Relaxed structures from a DFT study of interstitial Fe in LiTaO3 (R3c)

They can include metastable forms and reference structures, such as a clean host or a free molecule. Learned potentials proposed many of the starting structures, and made any amorphous part.

A periodic cell (FeLi38O114Ta38, charge +5, atomic moments summing to 2.9 μB), relaxed in r2SCAN with forces of up to 0.17 eV/Å left:
191
Lattice="7.706 10.3812 4.6005 12.8434 -1.483 -4.6005 -5.1374 11.8642 -4.6005" pbc="T T T"
O 8.355 8.933 -7.509
O 6.165 10.538 -7.519
O 8.657 11.655 -7.524
Li 5.136 8.919 -6.96
Li 10.259 8.855 -6.886
Li 7.7 13.371 -6.918
Ta 10.283 5.932 -6.171
Ta 2.575 10.352 -6.219
Ta 7.775 10.414 -6.229
Ta 10.304 14.833 -6.19
O 1.877 11.915 -5.28
O 12.23 3.028 -5.217
O 9.277 4.625 -5.202
O 6.786 5.742 -5.21
O 11.938 5.706 -5.231
O 4.472 7.488 -5.178
O 9.653 7.476 -5.232
O 1.57 9.045 -5.243
O 6.725 9.083 -5.192
O 11.878 9.05 -5.234
O -0.901 10.177 -5.179
O 4.222 10.196 -5.245
O 9.39 10.18 -5.239
O 7.075 11.908 -5.232
O 12.225 11.872 -5.208
O 4.144 13.465 -5.205
O 9.273 13.505 -5.213
O 6.775 14.62 -5.219
O 11.953 14.583 -5.234
O 9.642 16.342 -5.218
O 11.833 17.957 -5.229
Li 2.54 7.395 -4.724
Li -0.04 11.885 -4.743
Li 5.186 11.852 -4.727
Li 10.281 2.963 -4.574
Li 7.754 7.403 -4.578
Li 12.811 7.406 -4.586
Li 7.702 16.315 -4.604
Li 12.823 16.32 -4.56
Li 10.292 11.862 -4.53
Ta 2.463 13.429 -4.143
Ta -0.016 8.79 -3.961
Ta 5.237 8.946 -3.974
Ta -2.57 13.391 -3.96
Ta 10.289 -0.012 -3.873
Ta 7.715 4.482 -3.864
Ta 12.826 4.456 -3.852
Ta 10.28 8.893 -3.88
Ta 7.742 13.328 -3.94
Ta 12.867 13.364 -3.854
Ta 10.267 17.781 -3.891
Ta 15.419 17.781 -3.864
O 3.239 6.052 -2.967
O -1.514 11.975 -2.989
O 5.995 13.149 -2.96
O 8.63 -0.218 -2.936
O 5.751 1.545 -2.93
O 10.912 1.534 -2.916
O 8.701 3.139 -2.906
O 13.867 3.134 -2.925
O 3.539 3.15 -2.939
O 11.197 4.248 -2.896
O 6.05 4.265 -2.921
O 8.339 6.011 -2.911
O 13.496 6.006 -2.942
O 1.024 7.574 -2.922
O 6.094 7.631 -2.896
O 11.285 7.577 -2.93
O -1.59 8.713 -2.896
O 8.629 8.69 -2.934
O 13.748 8.723 -2.935
O 3.386 8.987 -2.862
O 0.94 10.378 -2.859
O 10.905 10.437 -2.921
O 16.073 10.436 -2.907
O 5.762 10.466 -2.923
O 8.688 12.031 -2.913
O 13.883 12.021 -2.908
O 0.971 13.127 -2.911
O 11.215 13.124 -2.931
O 16.351 13.13 -2.884
O 3.174 14.735 -2.884
O -1.916 14.853 -2.917
O 8.342 14.858 -2.923
O 13.496 14.878 -2.906
O 1.01 16.465 -2.938
O 6.137 16.473 -2.921
O 11.293 16.485 -2.92
O 16.441 16.47 -2.922
O 3.48 17.535 -2.927
O 8.619 17.57 -2.924
O 13.771 17.597 -2.901
O 10.911 19.326 -2.933
O 3.367 11.823 -2.846
Li 7.68 1.462 -2.501
Li 7.73 19.266 -2.356
Li 10.262 5.948 -2.27
Li 15.405 5.909 -2.254
Li 5.178 5.957 -2.291
Li 7.734 10.357 -2.257
Li 10.308 14.827 -2.323
Li 15.427 14.842 -2.259
Li -0.004 14.855 -2.295
Li 5.099 14.874 -2.327
Li -0.039 5.929 -2.249
Li 12.827 10.407 -2.25
Fe 2.578 10.393 -2.026
Ta 5.037 3.025 -1.674
Ta -0.125 11.898 -1.652
Ta -0.024 2.973 -1.594
Ta 10.274 2.97 -1.585
Ta 2.59 7.306 -1.629
Ta 7.699 7.445 -1.575
Ta 12.823 7.404 -1.565
Ta 18.006 7.402 -1.558
Ta 10.274 11.847 -1.583
Ta 5.242 11.95 -1.634
Li 2.525 13.379 -1.581
Ta 7.683 16.25 -1.639
Ta 2.556 16.316 -1.586
Ta 12.847 16.339 -1.563
Ta 5.153 20.738 -1.557
Ta 15.407 11.888 -1.483
O 1.958 9.081 -0.762
O 4.019 10.517 -0.764
O 1.75 11.627 -0.769
O 6.765 2.83 -0.658
O 1.937 0.035 -0.616
O 4.145 1.661 -0.634
O 1.657 2.755 -0.624
O 4.465 4.521 -0.636
O 9.618 4.482 -0.61
O 1.591 6.133 -0.595
O 6.678 6.12 -0.633
O 11.823 6.087 -0.624
O 4.206 7.243 -0.627
O 9.335 7.214 -0.599
O 14.48 7.199 -0.63
O 12.195 8.946 -0.629
O 17.351 8.941 -0.625
O 7.064 8.988 -0.634
O 14.415 10.537 -0.598
O 9.244 10.565 -0.613
O 19.555 10.551 -0.62
O 6.738 11.685 -0.581
O 11.91 11.651 -0.622
O 17.071 11.663 -0.601
O 4.358 13.355 -0.64
O 9.633 13.416 -0.627
O 14.755 13.409 -0.584
O 1.619 14.891 -0.63
O 6.678 14.951 -0.648
O 11.838 15.013 -0.62
O 4.211 16.078 -0.642
O 9.336 16.115 -0.635
O 1.916 17.804 -0.597
O 7.063 17.813 -0.594
O 4.133 19.421 -0.615
O 1.659 20.537 -0.615
Li 7.7 4.54 0.009
Li 5.161 8.88 0.017
Li 10.277 8.911 0.032
Li 15.418 8.886 0.023
Li 12.832 13.355 -0.018
Li 5.092 17.768 0.029
Li 2.572 22.232 0
Li 2.562 4.462 0.072
Li 7.709 13.343 0.07
Li 2.626 13.413 0.483
Ta 10.22 14.845 0.642
Ta 5.145 5.942 0.718
Ta 10.263 5.937 0.714
Ta 12.825 10.373 0.728
Ta 5.131 14.846 0.713
Ta 2.572 10.385 0.847
Ta 7.714 10.353 0.761
O 3.497 5.711 1.685
O 10.913 7.446 1.701
O 5.781 7.464 1.678
O 3.553 9.036 1.669
O 8.703 9.051 1.709
O 13.842 9.056 1.671
O 6.029 10.169 1.662
O 11.185 10.152 1.687
O 8.34 11.921 1.672
O 6.148 13.519 1.673
O 8.639 14.649 1.684
O 5.771 16.362 1.662
Li 7.713 7.402 2.339
Li 10.244 11.832 2.273
Li 5.158 11.865 2.356

A periodic cell (FeLi16O48Ta16, charge -2), relaxed in r2SCAN with forces of up to 0.31 eV/Å left:
81
Lattice="5.1374 -8.8982 0 -5.1374 -8.8982 0 -5.1374 -2.9661 -9.201" pbc="T T T"
Li -5.053 -11.865 -9.158
Li -2.594 -7.474 -9.185
Li -7.638 -7.375 -9.177
Li -0.049 -11.907 -8.973
Ta -7.685 -10.391 -8.554
Ta -5.149 -14.83 -8.47
Ta -5.093 -5.86 -8.475
Ta -2.536 -10.424 -8.449
O -1.922 -8.771 -7.57
O -4.149 -16.13 -7.488
O -6.786 -14.974 -7.478
O -1.649 -15.021 -7.521
O -4.455 -13.294 -7.498
O -6.663 -11.66 -7.468
O -4.148 -7.253 -7.497
O -4.11 -19.443 -7.36
O -1.496 -11.651 -7.417
O -4.166 -10.579 -7.445
O -7.053 -8.896 -7.411
O -4.523 -4.383 -7.425
Li -5.158 -17.766 -6.924
Li -7.73 -13.295 -6.908
Li -2.476 -13.285 -6.878
Li -5.107 -8.911 -6.871
Ta -2.541 -16.235 -6.201
Ta -5.095 -11.916 -6.155
Ta -2.574 -7.433 -6.205
Ta 0.063 -11.716 -5.946
Li -7.596 -10.204 -5.816
O -0.938 -10.146 -5.372
O -3.2 -3.19 -5.421
O -3.612 -17.524 -5.264
O -3.18 -14.729 -5.197
O -6.044 -13.228 -5.157
O -3.455 -12.054 -5.161
O -5.745 -10.327 -5.228
O -3.587 -8.68 -5.154
O -6.087 -7.608 -5.153
O -0.981 -7.571 -5.164
O -3.231 -5.914 -5.169
O -0.932 -13.146 -5.103
Li -2.674 -10.323 -4.558
Li 0.016 -14.837 -4.505
Li 0.04 -5.999 -4.495
Ta 0.007 -9.04 -3.989
Ta -2.594 -4.448 -3.919
Ta -2.54 -13.343 -3.834
Fe 1.691 -11.095 -3.816
Ta -5.222 -8.936 -3.834
Li -2.537 -7.417 -3.162
O -1.565 -14.686 -2.856
O 0.928 -13.718 -2.866
O -4.186 -13.557 -2.873
O -4.156 -10.237 -2.887
O -1.697 -9.139 -2.927
O -4.488 -7.428 -2.868
O 0.59 -7.384 -2.943
O -1.576 -5.761 -2.85
O -1.799 -2.898 -2.916
O -1.661 -17.926 -2.814
O -1.913 -11.831 -2.833
O 0.84 -10.048 -2.539
Li -0.024 -12.004 -2.203
Li 2.478 -7.411 -2.206
Li 0.036 -2.986 -2.167
Ta 2.564 -10.443 -1.594
Ta -2.551 -10.329 -1.58
Ta -0.006 -5.981 -1.601
Ta 0.031 -14.877 -1.542
O -0.639 -13.294 -0.598
O -3.541 -11.697 -0.585
O 1.572 -11.742 -0.561
O -0.943 -10.552 -0.551
O 1.666 -6.194 -0.63
O -0.605 -4.431 -0.593
O -0.87 -1.7 -0.566
O -0.938 -16.188 -0.533
O -3.264 -8.888 -0.504
O 2.002 -8.87 -0.475
O -0.952 -7.287 -0.533
O -3.491 -6.089 -0.496

A periodic cell (FeLi16O48Ta16, charge -1, atomic moments summing to 1.3 μB), relaxed in r2SCAN with forces of up to 0.34 eV/Å left:
81
Lattice="5.1374 -8.8982 0 -5.1374 -8.8982 0 -5.1374 -2.9661 -9.201" pbc="T T T"
Li -7.707 -7.447 -9.199
Li -5.112 -2.983 -9.161
Li -2.521 -7.364 -8.735
Ta -7.659 -10.398 -8.602
Ta -5.148 -14.839 -8.496
Ta -2.575 -10.375 -8.475
Ta -5.138 -5.975 -8.521
O -4.209 -19.489 -7.555
O -6.702 -11.73 -7.551
O -4.147 -16.176 -7.547
O -6.775 -15.052 -7.484
O -1.652 -15.042 -7.526
O -4.493 -13.321 -7.54
O -1.559 -11.723 -7.533
O -4.232 -10.597 -7.543
O -7.079 -8.876 -7.524
O -1.916 -8.863 -7.46
O -4.118 -7.261 -7.492
O -4.496 -4.42 -7.54
Li -2.557 -13.351 -6.993
Li -5.145 -8.915 -6.929
Li 0.02 -8.936 -6.885
Li -2.583 -4.453 -6.881
Ta -2.546 -16.362 -6.25
Ta 0.052 -11.844 -6.265
Ta -5.189 -11.872 -6.221
Ta -2.578 -7.431 -6.113
O -3.262 -14.816 -5.27
O -6.164 -13.2 -5.256
O -3.479 -12.032 -5.317
O -3.568 -17.638 -5.204
O -0.96 -13.189 -5.244
O -5.793 -10.341 -5.232
O -0.632 -10.339 -5.225
O -3.566 -8.77 -5.193
O -6.053 -7.634 -5.237
O -0.927 -7.606 -5.187
O -3.245 -5.892 -5.203
O -3.464 -3.171 -5.241
Li -0.025 -14.831 -4.579
Li -2.537 -10.417 -4.565
Li -0.023 -5.912 -4.596
Li -2.569 -1.494 -4.584
Ta -2.585 -13.371 -4.115
Ta -5.156 -8.911 -3.887
Ta 0.026 -8.921 -3.916
Ta -2.6 -4.444 -3.883
O -4.402 -13.389 -3.101
O -1.546 -14.743 -2.971
O -1.661 -18.02 -2.928
O 0.895 -13.534 -2.92
O -1.968 -11.824 -2.937
O -4.164 -10.222 -2.911
O 0.997 -10.231 -2.902
O -1.654 -9.109 -2.919
O -4.484 -7.381 -2.93
O 0.639 -7.362 -2.918
O -1.609 -5.775 -2.937
O -1.946 -2.911 -2.93
Li -0.036 -11.869 -2.323
Li 2.552 -7.495 -2.329
Li -2.541 -7.415 -2.282
Li -0.06 -2.906 -2.295
Fe -2.876 -13.548 -1.778
Ta 0.06 -5.842 -1.704
Ta -0.044 -14.862 -1.611
Ta -2.539 -10.388 -1.645
Ta 2.556 -10.397 -1.575
O -0.995 -16.177 -0.611
O -0.744 -13.312 -0.631
O -3.551 -11.782 -0.624
O 1.56 -11.73 -0.618
O -0.917 -10.601 -0.629
O -3.228 -8.875 -0.638
O 1.932 -8.86 -0.622
O -0.995 -7.229 -0.615
O -3.512 -6.134 -0.648
O -0.689 -4.383 -0.614
O -0.921 -1.693 -0.632
O 1.69 -6.131 -0.532
Li 0 -8.856 -0.02

A periodic cell (FeLi16O48Ta16, charge +6, net moment 4 μB), relaxed in HSE06 with forces of up to 0.17 eV/Å left:
81
Lattice="5.1374 -8.8982 0 -5.1374 -8.8982 0 -5.1374 -2.9661 -9.201" pbc="T T T"
Li -10.179 -11.874 -9.19
Li -7.648 -7.459 -9.166
Li -2.593 -7.413 -9.192
Ta -7.717 -10.347 -8.717
Ta -2.444 -10.33 -8.563
Ta -5.166 -14.953 -8.41
Ta -5.079 -5.93 -8.418
O -4.097 -19.565 -7.478
O -6.612 -11.571 -7.485
O -7.147 -8.894 -7.475
O -4.186 -16.197 -7.361
O -6.809 -15.079 -7.442
O -1.623 -15.085 -7.431
O -4.547 -13.35 -7.423
O -1.552 -11.655 -7.435
O -1.956 -8.875 -7.446
O -4.13 -7.26 -7.435
O -4.474 -4.432 -7.394
O -4.222 -10.484 -7.308
Li -7.676 -13.331 -7.194
Li -5.14 -17.883 -6.986
Li -5.226 -8.812 -7
Li -2.568 -13.363 -6.836
Li -7.675 -10.384 -6.291
Ta -2.497 -16.279 -6.199
Ta -5.179 -12.048 -6.178
Ta -0.072 -11.833 -6.202
Ta -2.585 -7.434 -6.181
O -3.178 -14.82 -5.165
O -6.199 -13.234 -5.158
O -0.994 -13.133 -5.16
O -3.555 -12.06 -5.171
O -0.583 -10.297 -5.203
O -3.587 -8.802 -5.173
O -6.064 -7.702 -5.173
O -0.928 -7.627 -5.157
O -3.258 -5.914 -5.135
O -3.349 -17.92 -5.015
O -6.138 -10.427 -4.993
O -3.373 -2.879 -5.021
Li -5.087 -14.846 -4.561
Li -0.087 -14.847 -4.64
Li -2.531 -10.448 -4.579
Fe 2.56 -10.4 -4.038
Ta -2.586 -13.347 -3.877
Ta -5.025 -8.902 -3.875
Ta -0.087 -8.823 -3.884
Ta -2.611 -4.589 -3.892
O -1.73 -18.13 -2.889
O -1.575 -14.66 -2.883
O -4.213 -13.563 -2.885
O 0.888 -13.545 -2.886
O -1.941 -11.828 -2.89
O -4.141 -10.229 -2.859
O 1.121 -10.234 -2.89
O -4.546 -7.417 -2.861
O 0.629 -7.356 -2.912
O -2.01 -2.825 -2.887
O -1.586 -9.157 -2.85
O -1.594 -5.715 -2.834
Li -2.612 -16.309 -2.432
Li -2.56 -7.458 -2.372
Li -5.122 -11.865 -2.296
Li -0.025 -11.87 -2.316
Ta -0.039 -14.779 -1.632
Ta -2.542 -10.475 -1.556
Ta 0.041 -5.876 -1.558
Ta 2.548 -10.396 -1.262
O -0.993 -16.189 -0.586
O -3.169 -8.881 -0.621
O -0.971 -7.245 -0.63
O -3.51 -6.122 -0.641
O -0.605 -4.386 -0.561
O -0.651 -13.355 -0.529
O 1.591 -11.767 -0.464
O -3.576 -11.699 -0.525
O -0.929 -10.676 -0.549
O 1.644 -6.164 -0.545
O -0.923 -1.649 -0.471
O 1.834 -8.877 -0.432
Li -0.12 -8.965 -0.059

A periodic cell (FeLi16O48Ta16, charge +5, net moment 3 μB), relaxed in HSE06 with forces of up to 0.16 eV/Å left:
81
Lattice="5.1374 -8.8982 0 -5.1374 -8.8982 0 -5.1374 -2.9661 -9.201" pbc="T T T"
Li 0.011 -11.931 -9.06
Li -5.061 -11.88 -8.679
Ta -7.662 -10.483 -8.452
Ta -5.165 -6.026 -8.472
Ta -2.584 -10.432 -8.443
Ta -5.14 -14.895 -8.293
O -4.165 -19.62 -7.53
O -4.174 -16.256 -7.472
O -1.671 -15.151 -7.51
O -6.811 -15.065 -7.491
O -6.635 -11.76 -7.454
O -1.547 -11.749 -7.54
O -7.063 -8.94 -7.487
O -1.971 -8.892 -7.507
O -4.163 -7.318 -7.474
O -4.53 -4.497 -7.523
O -4.473 -13.381 -7.425
O -4.177 -10.691 -7.408
Li -0.032 -9.072 -7.081
Li -2.492 -13.409 -6.929
Li -5.138 -8.993 -6.94
Li -2.606 -4.448 -6.907
Ta -2.544 -16.44 -6.195
Ta 0.007 -11.976 -6.195
Ta -2.67 -7.449 -6.19
Ta -5.095 -11.905 -6.049
O -0.656 -10.4 -5.283
O -3.552 -17.737 -5.169
O -3.183 -14.895 -5.164
O -1.03 -13.261 -5.236
O -3.585 -8.781 -5.174
O -6.068 -7.708 -5.184
O -0.956 -7.644 -5.214
O -3.501 -3.273 -5.224
O -6.132 -13.237 -5.116
O -3.489 -12.123 -5.066
O -5.778 -10.395 -5.137
O -3.234 -5.953 -5.141
Li -2.558 -10.424 -4.697
Li -5.174 -5.997 -4.687
Li -2.571 -1.606 -4.692
Li 0.006 -5.982 -4.514
Ta -0.1 -8.916 -4.109
Ta -2.548 -13.542 -3.92
Ta -5.144 -8.937 -3.912
Ta -2.523 -4.484 -3.895
O -1.665 -18.041 -2.879
O -1.509 -14.749 -2.899
O -4.154 -13.699 -2.884
O -4.133 -10.299 -2.914
O -1.607 -9.234 -2.906
O 0.562 -7.565 -2.869
O -4.469 -7.406 -2.909
O -1.602 -5.788 -2.86
O -1.977 -2.943 -2.901
O 0.821 -13.338 -2.793
O -1.621 -11.957 -2.788
O 0.79 -10.495 -2.781
Li -2.518 -7.475 -2.315
Li 2.5 -7.433 -2.307
Li -0.012 -3.126 -2.311
Fe 0.003 -11.928 -1.953
Ta 0.036 -15.017 -1.584
Ta -2.697 -10.44 -1.629
Ta 2.652 -10.362 -1.608
Li -0.051 -8.928 -1.552
Ta 0.001 -6.009 -1.555
O -0.589 -13.243 -0.714
O 1.428 -11.794 -0.716
O -0.824 -10.724 -0.723
O -0.992 -16.177 -0.568
O -3.59 -11.773 -0.621
O -3.147 -8.979 -0.582
O 1.82 -8.95 -0.601
O -0.943 -7.412 -0.597
O -3.484 -6.247 -0.601
O 1.634 -6.246 -0.602
O -0.633 -4.489 -0.606
O -0.989 -1.765 -0.564
Li -2.562 -4.564 -0.058
Li 2.533 -4.527 -0.06

A periodic cell (FeLi16O48Ta16, charge +4, net moment 2 μB), relaxed in HSE06 with forces of up to 0.27 eV/Å left:
81
Lattice="5.1374 -8.8982 0 -5.1374 -8.8982 0 -5.1374 -2.9661 -9.201" pbc="T T T"
Li -7.674 -16.266 -9.194
Li -2.615 -16.295 -9.192
Li -5.119 -11.896 -9.187
Ta -7.635 -10.335 -8.534
Ta -2.637 -10.324 -8.531
Ta -5.146 -6.006 -8.537
Ta -5.139 -14.82 -8.366
O -4.236 -19.392 -7.55
O -4.411 -4.416 -7.551
O -1.579 -15.021 -7.484
O -1.625 -11.748 -7.55
O -6.74 -11.636 -7.483
O -4.226 -10.591 -7.518
O -1.952 -8.894 -7.49
O -7.065 -8.821 -7.52
O -4.117 -7.247 -7.517
O -4.105 -16.107 -7.44
O -6.77 -15.067 -7.444
O -4.534 -13.277 -7.446
Li -5.153 -17.684 -6.967
Li -7.612 -13.373 -6.969
Li -2.645 -13.401 -6.976
Li -5.136 -8.889 -6.849
Ta 0.004 -11.857 -6.611
Ta -2.518 -16.35 -6.173
Ta -5.128 -11.791 -6.171
Ta -2.632 -7.427 -6.172
O -3.556 -17.602 -5.169
O -3.123 -14.729 -5.221
O -6.218 -13.123 -5.218
O -3.526 -12.058 -5.161
O -5.772 -10.299 -5.197
O -3.589 -8.731 -5.194
O -0.93 -7.705 -5.216
O -6.046 -7.621 -5.192
O -3.196 -5.895 -5.173
O -0.868 -13.042 -5.1
O -0.599 -10.506 -5.095
O -3.673 -3.105 -5.099
Li -5.138 -14.819 -4.795
Li -2.617 -10.355 -4.585
Li -7.667 -10.338 -4.585
Li -5.124 -5.966 -4.589
Fe -0.003 -11.849 -3.99
Ta -2.635 -13.392 -3.895
Ta -5.139 -8.885 -3.855
Ta -0.014 -8.802 -3.89
Ta -2.493 -4.466 -3.891
O 0.805 -13.295 -3
O -1.652 -11.824 -3
O 0.849 -10.432 -2.993
O -1.651 -18.044 -2.904
O -1.582 -14.622 -2.89
O -4.213 -13.525 -2.886
O -4.084 -10.183 -2.902
O -1.608 -9.095 -2.892
O 0.663 -7.365 -2.889
O -4.534 -7.318 -2.91
O -1.584 -5.766 -2.886
O -1.945 -2.932 -2.901
Li -2.535 -16.343 -2.307
Li -5.116 -11.804 -2.32
Li -2.62 -7.407 -2.311
Li 0.013 -11.849 -1.723
Ta -0.043 -14.808 -1.561
Ta 2.577 -10.414 -1.56
Ta -2.533 -10.344 -1.562
Ta 0 -5.923 -1.589
O -3.563 -11.688 -0.661
O 1.928 -8.845 -0.665
O -3.498 -6.126 -0.658
O -1.017 -16.113 -0.62
O -3.176 -8.845 -0.615
O -0.985 -7.236 -0.604
O 1.629 -6.114 -0.6
O -0.648 -4.41 -0.606
O -0.942 -1.704 -0.613
O -0.602 -13.289 -0.546
O 1.554 -11.66 -0.543
O -0.942 -10.605 -0.541
Li -5.136 -8.888 -0.499

A periodic cell (FeLi16O48Ta16, charge +3, net moment 5 μB), relaxed in HSE06 with forces of up to 0.26 eV/Å left:
81
Lattice="5.1374 -8.8982 0 -5.1374 -8.8982 0 -5.1374 -2.9661 -9.201" pbc="T T T"
Li -5.129 -3.033 -9.091
Li -5.123 -11.926 -8.687
Ta -5.147 -6.022 -8.474
Ta -5.138 -14.889 -8.391
Ta -7.681 -10.47 -8.448
Ta -2.592 -10.458 -8.448
O -4.181 -19.598 -7.513
O -4.142 -16.216 -7.502
O -6.794 -15.104 -7.521
O -1.649 -15.126 -7.507
O -4.51 -13.378 -7.45
O -6.673 -11.757 -7.453
O -1.561 -11.766 -7.523
O -7.06 -8.929 -7.505
O -1.964 -8.921 -7.509
O -4.155 -7.323 -7.489
O -4.515 -4.494 -7.513
O -4.198 -10.693 -7.438
Li -5.151 -17.91 -7.06
Li -2.545 -13.413 -6.892
Li -5.14 -8.99 -6.891
Li -2.58 -4.496 -6.89
Ta -2.54 -16.397 -6.196
Ta 0.007 -11.981 -6.188
Ta -2.634 -7.475 -6.196
Ta -5.124 -11.922 -6.068
O -0.656 -10.418 -5.252
O -3.555 -17.716 -5.213
O -3.187 -14.878 -5.186
O -1.017 -13.254 -5.209
O -3.579 -8.785 -5.185
O -6.068 -7.705 -5.191
O -0.94 -7.662 -5.234
O -3.206 -5.96 -5.184
O -3.515 -3.267 -5.198
O -6.135 -13.255 -5.142
O -3.502 -12.141 -5.118
O -5.781 -10.406 -5.146
Li -2.57 -10.448 -4.602
Li -5.144 -5.996 -4.599
Li -2.581 -1.585 -4.601
Li 0.011 -5.995 -4.544
Ta -0.047 -8.94 -4.077
Ta -2.559 -13.493 -3.88
Ta -5.145 -8.943 -3.883
Ta -2.546 -4.525 -3.876
O -1.645 -18.059 -2.879
O -1.542 -14.747 -2.886
O -4.189 -13.687 -2.892
O 0.886 -13.53 -2.872
O -1.819 -11.937 -2.857
O -4.12 -10.278 -2.907
O 0.901 -10.318 -2.863
O -1.589 -9.216 -2.898
O 0.57 -7.524 -2.878
O -4.488 -7.42 -2.902
O -1.59 -5.819 -2.865
O -1.975 -2.971 -2.897
Li -2.546 -7.489 -2.304
Li 2.522 -7.462 -2.302
Li -0.003 -3.084 -2.304
Fe 0.01 -11.933 -2.166
Ta -2.649 -10.429 -1.582
Ta 2.631 -10.404 -1.573
Ta -0.001 -6.012 -1.553
Ta 0.01 -14.985 -1.55
Li -0.019 -8.95 -1.547
O -0.591 -13.321 -0.668
O 1.502 -11.753 -0.672
O -0.878 -10.647 -0.668
O -1.004 -16.217 -0.572
O -3.582 -11.769 -0.609
O -3.189 -8.942 -0.588
O 1.833 -8.937 -0.603
O -0.947 -7.409 -0.594
O -3.49 -6.242 -0.592
O 1.632 -6.236 -0.597
O -0.638 -4.486 -0.603
O -0.947 -1.755 -0.576
Li -2.586 -4.522 -0.032
Li 2.583 -4.53 -0.034

A periodic cell (FeLi16O48Ta16, charge +2, net moment 4 μB), relaxed in HSE06 with forces of up to 0.10 eV/Å left:
81
Lattice="5.1374 -8.8982 0 -5.1374 -8.8982 0 -5.1374 -2.9661 -9.201" pbc="T T T"
Li -5.131 -3.029 -9.104
Li -5.135 -11.926 -8.685
Ta -7.693 -10.464 -8.454
Ta -2.592 -10.464 -8.454
Ta -5.136 -6.017 -8.48
Ta -5.136 -14.888 -8.429
O -4.19 -19.591 -7.508
O -4.138 -16.204 -7.506
O -6.783 -15.111 -7.522
O -1.636 -15.119 -7.507
O -4.52 -13.375 -7.455
O -6.685 -11.753 -7.454
O -1.565 -11.771 -7.518
O -4.203 -10.694 -7.45
O -7.064 -8.923 -7.519
O -1.958 -8.93 -7.514
O -4.144 -7.321 -7.497
O -4.508 -4.489 -7.507
Li -5.148 -17.894 -7.057
Li -2.559 -13.416 -6.885
Li -5.142 -8.99 -6.89
Li -2.569 -4.508 -6.879
Ta -2.545 -16.38 -6.198
Ta 0.004 -11.982 -6.182
Ta -2.611 -7.481 -6.196
Ta -5.135 -11.939 -6.065
O -3.55 -17.718 -5.227
O -3.196 -14.879 -5.203
O -6.137 -13.26 -5.153
O -1.017 -13.261 -5.206
O -5.783 -10.406 -5.155
O -0.659 -10.422 -5.243
O -3.574 -8.79 -5.192
O -6.066 -7.704 -5.198
O -0.932 -7.672 -5.238
O -3.197 -5.962 -5.203
O -3.514 -3.266 -5.196
O -3.502 -12.148 -5.143
Li -2.578 -10.458 -4.591
Li -5.136 -6.003 -4.588
Li 0.006 -5.998 -4.554
Li -2.573 -1.585 -4.59
Ta -0.021 -8.956 -4.065
Ta -2.565 -13.475 -3.87
Ta -5.143 -8.949 -3.879
Ta -2.571 -4.539 -3.861
O -1.634 -18.057 -2.877
O -1.554 -14.749 -2.888
O -4.206 -13.687 -2.902
O 0.915 -13.636 -2.904
O -1.939 -11.932 -2.878
O -4.124 -10.269 -2.899
O 0.961 -10.237 -2.873
O -1.579 -9.212 -2.892
O 0.575 -7.511 -2.879
O -4.49 -7.435 -2.898
O -1.585 -5.83 -2.869
O -1.977 -2.977 -2.898
Li -2.553 -7.494 -2.304
Li 2.53 -7.469 -2.298
Li -0.003 -3.075 -2.307
Fe -0.012 -11.914 -2.158
Ta -2.631 -10.426 -1.578
Ta 2.629 -10.422 -1.571
Ta -0.001 -6.007 -1.564
Ta 0.007 -14.976 -1.55
Li -0.008 -8.94 -1.54
O -1.011 -16.232 -0.581
O -0.61 -13.358 -0.635
O -3.57 -11.765 -0.599
O 1.557 -11.747 -0.623
O -0.904 -10.586 -0.617
O -3.207 -8.922 -0.597
O 1.837 -8.936 -0.601
O -0.95 -7.404 -0.597
O -3.494 -6.233 -0.589
O 1.63 -6.234 -0.598
O -0.634 -4.482 -0.605
O -0.926 -1.751 -0.583
Li -2.575 -4.524 -0.012
Li 2.581 -4.537 -0.013
